First-principles data

According to GGA-PBEsol, MgO (R-3m) has a cell length a of 2.965 angstrom, a lattice constant c of 59.31 angstrom, a calculated density of 3.558 g cm⁻³, a mean distance to the closest neighbouring atom of 2.105 angstrom, a shortest bond length from O to its first coordination sphere of 2.098 angstrom and a longest O bond length in the first coordination shell of 2.146 angstrom. Experimentally, MgO (Fm-3m) has a density of 3.58 g/cm³ (Irtran 5).
According to GGA-PBEsol, Ti4AlSiC2 (Pm) has a cell length a of 4.723 angstrom, a b lattice parameter of 3.005 angstrom, a lattice constant c of 7.434 angstrom, a calculated density of 4.291 g cm⁻³, a mean distance to the closest neighbouring atom of 2.163 angstrom and an angle between the a and c axes of the conventional cell of 97.02 deg.
At the GGA-PBE level, tetragonal GeBiSbTe4 (I-4m2, no. 119) (pressure: 0.5 GPa) shows a cell length a of 6.161 angstrom, a lattice constant c of 12.09 angstrom, a calculated density of 6.612 g cm⁻³, a mean distance to the closest neighbouring atom of 3.035 angstrom, a shortest bond length from Sb to its first coordination sphere of 3.070 angstrom and a longest Sb bond length in the first coordination shell of 3.083 angstrom.
According to GGA-PBEsol, orthorhombic Ni3Co2Si10 (Immm, no. 71) (+1% biaxial strain parallel to (001)) has a cell length a of 3.815 angstrom, a b lattice parameter of 5.389 angstrom, a lattice constant c of 18.76 angstrom, a calculated density of 4.950 g cm⁻³, a mean distance to the closest neighbouring atom of 2.293 angstrom and a shortest bond length from Ni to its first coordination sphere of 2.304 angstrom.
According to r²SCAN, rhombohedral ZrCs2Br3I3 (R3m, no. 160) (+3% biaxial strain parallel to (0001)) has a cell length a of 8.408 angstrom, a lattice constant c of 19.34 angstrom, a calculated density of 4.112 g cm⁻³, a mean distance to the closest neighbouring atom of 3.022 angstrom, a shortest bond length from I to its first coordination sphere of 2.901 angstrom and a longest I bond length in the first coordination shell of 2.901 angstrom.
According to PBE+D3(BJ), ZrTe2 (P-3m1) (+0.75% biaxial strain in the (0001) plane) has a cell length a of 3.905 angstrom, a lattice constant c of 6.515 angstrom, a calculated density of 6.688 g cm⁻³, a mean distance to the closest neighbouring atom of 2.892 angstrom, a shortest bond length from Te to its first coordination sphere of 2.892 angstrom and a longest Te bond length in the first coordination shell of 2.892 angstrom. When unstrained ZrTe2 (P-3m1) is measured, a = 3.946, c = 6.624 Å (single crystal, single-crystal X-ray diffraction) and the density is 6.38 g/cm³.
According to rVV10, trigonal Sc2Ge2Te5 (P-3m1, no. 164) has a cell length a of 4.235 angstrom, a lattice constant c of 17.25 angstrom, a calculated density of 5.413 g cm⁻³ and a mean distance to the closest neighbouring atom of 2.957 angstrom.
At the GGA-PBE level, tetragonal ordered Al0.5Ga0.5P (P-4m2, no. 115) shows a cell length a of 3.897 angstrom, a lattice constant c of 5.502 angstrom, a calculated density of 3.153 g cm⁻³, a mean distance to the closest neighbouring atom of 2.383 angstrom, a shortest bond length from Al to its first coordination sphere of 2.381 angstrom and a longest Al bond length in the first coordination shell of 2.381 angstrom.
According to GGA-PBEsol, orthorhombic Ti2Mg3O7 (Cmc2_1, no. 36) (+2.4% biaxial strain parallel to (001)) has a cell length a of 18.15 angstrom, a b lattice parameter of 5.247 angstrom, a lattice constant c of 5.220 angstrom, a calculated density of 3.750 g cm⁻³, a mean distance to the closest neighbouring atom of 1.949 angstrom and a shortest bond length from Ti to its first coordination sphere of 1.893 angstrom.
At the GGA-PBEsol level, orthorhombic SnZnPSb (I2_12_12_1, no. 24) shows a cell length a of 5.901 angstrom, a b lattice parameter of 5.939 angstrom, a lattice constant c of 11.99 angstrom, a calculated density of 5.323 g cm⁻³ and a mean distance to the closest neighbouring atom of 2.488 angstrom.
At the GGA-PBEsol level, L21 ZnNi2Ge shows a cell length a of 5.723 angstrom, a calculated density of 9.049 g cm⁻³ and a mean distance to the closest neighbouring atom of 2.478 angstrom.
According to GGA-PBE, GaAl2P3 (Cc) (+1.2% biaxial strain in the (010) plane) has a cell length a of 6.824 angstrom, a b lattice parameter of 11.60 angstrom, a lattice constant c of 6.825 angstrom, a calculated density of 2.824 g cm⁻³, a mean distance to the closest neighbouring atom of 2.390 angstrom and a shortest bond length from Ga to its first coordination sphere of 2.395 angstrom.
At the GGA-PBE level, monoclinic ZrSc2BaS4 (C2/m, no. 12) shows a cell length a of 12.09 angstrom, a b lattice parameter of 3.726 angstrom, a lattice constant c of 8.083 angstrom, a calculated density of 4.131 g cm⁻³, a mean distance to the closest neighbouring atom of 2.611 angstrom and an angle between the a and c axes of the conventional cell of 99.51 deg.
According to r²SCAN, tetragonal MgLiH2 (P4/mmm, no. 123) (pressure: 10 GPa) has a cell length a of 3.562 angstrom, a lattice constant c of 3.034 angstrom, a calculated density of 1.435 g cm⁻³, a mean distance to the closest neighbouring atom of 1.921 angstrom and an average Mg-site bond length (4 nearest neighbors) of 1.781 angstrom.
According to GGA-PBE, orthorhombic ZrPbO3 (Amm2, no. 38) (-1.2% biaxial strain parallel to (001)) has a cell length a of 4.113 angstrom, a b lattice parameter of 5.853 angstrom, a lattice constant c of 6.151 angstrom, a calculated density of 7.769 g cm⁻³, a mean distance to the closest neighbouring atom of 2.103 angstrom and a shortest bond length from Zr to its first coordination sphere of 2.018 angstrom. Measurements on ZrPbO3 (Amm2) find a = 4.134, b = 5.89, c = 5.897 Å (diffraction, on the paper's own axes). Measurements on unstrained ZrPbO3 (Pbam) find a density of 8.3 g/cm³.
According to GGA-PBEsol, a freestanding sheet of Bi2PbSe4 has a cell length a of 4.159 angstrom, a mean distance to the closest neighbouring atom of 2.922 angstrom and a thickness between the outermost atoms of 10.54 angstrom.